When a helium interstitial ($\mathrm{He_{i}}$) in Hf$_{6}$Pd$_{4}$Pt$_{4}$Al$_{3}$Sn$_{3}$ [No. 115] is calculated with DFT (r2SCAN), the binding energy of one added He atom is -1.03 eV, the volume that one added He atom takes up is 2.5 Å³ and the change of the cell's net moment with one He atom added is 0.00 μB.
When CsTiON [No. 61] is calculated with DFT (r2SCAN), the net moment is 0.00 μB/atom.
When BiInHf$_{2}$Ti$_{4}$O$_{16}$ [No. 13] is calculated with r2SCAN+rVV10, the shear modulus is 71 GPa and the Young's modulus is 186 GPa.
We ran DFT (r2SCAN) on pyrite-type SiO$_{2}$ and found that its bulk modulus is 351 GPa. Experiment gives SiO2 (rutile type, P42/mnm) a bulk modulus of 313 GPa (single crystal, single-crystal XRD compression).
We ran r2SCAN+rVV10 on Cs$_{5}$Y$_{6}$CuSe$_{6}$S$_{6}$ [No. 150] and found that its net moment is 0.00 μB/atom.
When Ni$_{5}$Ga$_{2}$SiB$_{2}$ [No. 127] is calculated with DFT (r2SCAN), the bulk modulus is 196 GPa.
When Li10PbHg5Sn4Te20 [I222] is calculated with hybrid DFT (HSE06), the theoretical band gap is 1.02 eV.
We ran r2SCAN, against HSE06's band edges on a hydrogen interstitial ($\mathrm{H_{i}}$) in famatinite-type InGa$_{3}$P$_{4}$ and found that its defect's donor level, below the conduction-band bottom is 0.97 eV, its defect's acceptor level, above the valence-band top is 1.25 eV, its defect's deepest level, from the nearer band edge is 0.97 eV and its formation energy of interstitial H⁺ at the valence-band top is 1.08 eV.
When SrGeTe$_{2}$ [No. 123] is calculated with r2SCAN+rVV10, the net moment is 0.00 μB/atom.
We ran r2SCAN+rVV10 on the (10-2) surface of Ac2MgHfTe6 [P21/c] and found that its surface energy is 0.67 J/m2.
When Ag$_{3}$TaO$_{4}$ [No. 15] is calculated with hybrid DFT (HSE06), the theoretical least direct gap is 2.27 eV.
When Rb$_{2}$CaHfO$_{4}$ [No. 13] is calculated with r2SCAN+rVV10, the net moment is 0.00 μB/atom.